{"compound": "SnGe₂Si₅", "space_group": "Pmm2", "system": "(100)-plane biaxial strain: -3.6%, cell clamped out of plane", "method": "r2SCAN meta-GGA", "remark": "without LO-TO splitting", "highest Γ-point phonon frequency [1/cm]": 517}
{"compound": "Hf2Ir", "space_group": "I4/mmm", "method": "DFT (PBEsol)", "remark": "without LO-TO splitting", "highest Γ-point phonon frequency [1/cm]": 178}
{"compound": "Ba₂WO₅", "space_group": "Pnma", "method": "DFT (PBEsol)", "remark": "without LO-TO splitting", "highest Γ-point phonon frequency [1/cm]": 829}
{"compound": "TaCu₂In", "space_group": "Fm3̄m", "system": "(110)-plane biaxial strain: +3%, cell clamped out of plane", "method": "HSE06 hybrid DFT", "remark": "without LO-TO splitting", "highest Γ-point phonon frequency [1/cm]": 170}
{"compound": "Y₃Au₂Ga", "space_group": "P4/mmm", "system": "uniaxial strain ∥ [100]: +0.75%", "method": "r2SCAN meta-GGA", "remark": "without LO-TO splitting", "highest Γ-point phonon frequency [1/cm]": 170}
{"compound": "Ca₆AgAuAl₄", "space_group": "I4/mmm", "system": "lattice parameters set to Ca₆AgAuIn₄ values", "method": "DFT (PBEsol)", "remark": "without LO-TO splitting", "highest Γ-point phonon frequency [1/cm]": 212}
{"compound": "RbKPtC₂", "space_group": "P3m1", "method": "PET-MAD-S 1.6 (machine-learned potential)", "remark": "without LO-TO splitting", "highest Γ-point phonon frequency [1/cm]": 1782}
{"compound": "Al₅P₂As₂Sb", "space_group": "Imm2", "system": "under 4 GPa", "method": "r2SCAN meta-GGA", "remark": "without LO-TO splitting", "highest Γ-point phonon frequency [1/cm]": 456}
{"compound": "Zr₃Sc₃Ru₂Pd₄", "space_group": "I4/mmm", "system": "(110)-plane biaxial strain: +1.6%, cell clamped out of plane", "method": "DFT (PBEsol)", "remark": "without LO-TO splitting", "highest Γ-point phonon frequency [1/cm]": 250}
{"compound": "TaO₂At", "space_group": "Cmcm", "method": "rVV10", "remark": "without LO-TO splitting", "highest Γ-point phonon frequency [1/cm]": 729}
{"compound": "Ti₃Pt", "space_group": "Pm3̄n", "system": "-2% biaxial strain parallel to (111)", "method": "DFT (PBEsol)", "remark": "without LO-TO splitting", "highest Γ-point phonon frequency [1/cm]": 322}
{"compound": "CSi₃", "space_group": "P6̄m2", "system": "+1.5% biaxial strain parallel to (0001)", "method": "DFT (PBEsol)", "remark": "without LO-TO splitting", "highest Γ-point phonon frequency [1/cm]": 741}
{"compound": "Ba3Ca2SnS6", "space_group": "C2", "system": "on the lattice of Ba3Pb2SnS6", "method": "DFT (PBEsol)", "remark": "without LO-TO splitting", "highest Γ-point phonon frequency [1/cm]": 244}
{"compound": "As₅P₃", "space_group": "P3m1", "system": "under uniaxial strain of +3% in the [112̄0] direction, other dimensions fixed", "method": "r²SCAN+D3(BJ)", "remark": "without LO-TO splitting", "highest Γ-point phonon frequency [1/cm]": 395}
{"compound": "TiNi", "space_group": "P4/nmm", "method": "DFT (PBEsol)", "remark": "without LO-TO splitting", "highest Γ-point phonon frequency [1/cm]": 271}
{"compound": "NbCo₂Cu", "space_group": "P4/mmm", "system": "lattice parameters set to NbRh₂Cu values", "method": "DFT (PBEsol)", "remark": "without LO-TO splitting", "highest Γ-point phonon frequency [1/cm]": 188}
{"compound": "SrCaAg2Ga2", "space_group": "P-3m1", "method": "MACE-MPA-0 (machine-learned potential)", "remark": "without LO-TO splitting", "highest Γ-point phonon frequency [1/cm]": 166}
{"compound": "CsLiZnO2", "space_group": "I-4m2", "method": "DFT (PBEsol)", "remark": "without LO-TO splitting", "highest Γ-point phonon frequency [1/cm]": 498}
{"compound": "TlPF6", "space_group": "R-3m", "method": "HSE06 hybrid DFT", "remark": "without LO-TO splitting", "highest Γ-point phonon frequency [1/cm]": 823}
{"compound": "InGa₃AlSb₅", "space_group": "R3m", "method": "r2SCAN meta-GGA", "remark": "without LO-TO splitting", "highest Γ-point phonon frequency [1/cm]": 322}
{"compound": "BiSbAs2", "space_group": "R3m", "method": "rVV10", "remark": "without LO-TO splitting", "highest Γ-point phonon frequency [1/cm]": 201}
{"compound": "LiSc2NbO6", "space_group": "R3", "system": "+4.5% biaxial strain in the (0001) plane, other dimensions held", "method": "DFT (PBEsol)", "remark": "without LO-TO splitting", "highest Γ-point phonon frequency [1/cm]": 682}
{"compound": "InTaO₄", "space_group": "I4₁/a", "method": "DFT (PBEsol)", "remark": "without LO-TO splitting", "highest Γ-point phonon frequency [1/cm]": 774, "experiment": "InTaO4 (P2/c): highest zone-centre phonon = 829 cm⁻¹ (powder, Raman scattering)"}
{"compound": "MgZr₂Rh", "space_group": "P4mm", "system": "under 4.5 GPa", "method": "HISS", "remark": "without LO-TO splitting", "highest Γ-point phonon frequency [1/cm]": 312}